Calculations on orthorhombic BaCaCdO₃ in Cmcm, No. 63 with r²SCAN0 yield a theoretical VBM–CBM gap of 4.48 eV.
Calculations on orthorhombic tungsten diphosphide in Cmc2₁, No. 36 (+2% biaxial strain in the (001) plane) with DFT-HSE06 yield a theoretical VBM–CBM gap of 0.00 eV. Measurements on unstrained WP2 (Cmc21) find a band gap of 0 eV (a metal, no gap).